Computed values

With WC, we obtain for PdCu₃As₂ (P-4m2, No. 115) a calculated energy band gap of 0.00 eV. Calculations on TaWSe₂Te₂ (P-6m2, No. 187) (uniaxial [1-100] strain of -2%) with optB88-vdW yield an atomic volume of 24.7 Å^3/atom. When unstrained InAs (zincblende, F-43m) is measured, the band gap is 0.36 eV (298 K). Calculations on indium arsenide (uniaxial [111] strain of -1.5%) with DFT-PBEsol yield a calculated energy band gap of 0.00 eV. With DFT-PBE, we obtain for Na₂Bi₂SO₃ (Imm2, No. 44) a lattice parameter a of 4.724 Å, a lattice parameter b of 4.787 Å, a cell parameter along the c axis of 14.61 Å, a density of 5.467 g/cm^3, a mean NN distance of 2.355 Å and a distance from bismuth to the closest atom in its first coordination shell of 2.230 Å. With PBE+D3(BJ), we obtain for Ba2N (R-3m) a N(E) within ~0.2 eV of EF of 0.635 states/eV per atom and a Fermi velocity averaged over the Fermi surface of 2.806 10⁵ m/s. Calculations on NbSn₃S₈ (R-3m, No. 166) with DFT-r2SCAN yield a calculated energy band gap of 0.00 eV. Calculations on Sr₂TiNbO₆ (P4/mmm, No. 123) with SevenNet-0 (machine-learned potential) yield an atomic volume of 13.0 Å^3/atom. With PET-OMat-S (machine-learned potential), we obtain for Fe₂RuNi₂ (I4mm, No. 107) a second-order elastic constant C44 of 124.6 GPa, a νH of 0.299, a speed of sound (longitudinal, polycrystalline) of 5.553 km s⁻¹, a polycrystalline transverse sound velocity of 2.972 km s⁻¹ and a Debye temperature ΘD from the average sound velocity of 434.3 K. With DFT (LDA), we obtain for a free-standing 2D crystal of NbMoSe₂Te₂ (-1.5% equibiaxial in-plane strain) (remark: doubtful) an electron work function of 5.24 eV. With DFT-PBEsol, we obtain for Eu₂PtAu (Fm-3m, No. 225) (biaxial ε∥ = +1.2%, (001) plane) (remark: doubtful) a N(E) within ~0.2 eV of EF of 1.594 states/eV per atom and a spin polarization P close to the Fermi level of 70.77 %. As measured, InBi (P4/nmm) has a Debye temperature of 139.8 K (calorimetric, low-temperature specific heat). Calculations on indium bismuthide (Pmmn, No. 59) with PBE+D4 yield a Debye temperature ΘD from the average sound velocity of 154.2 K. With PET-OMat-S (machine-learned potential), we obtain for MgSnO₂ (P3m1, No. 156) (in the unit cell of MgZnO₂) a frequency of the lowest Γ-point optical mode (negative values denote imaginary frequencies) of 94.66 cm^-1.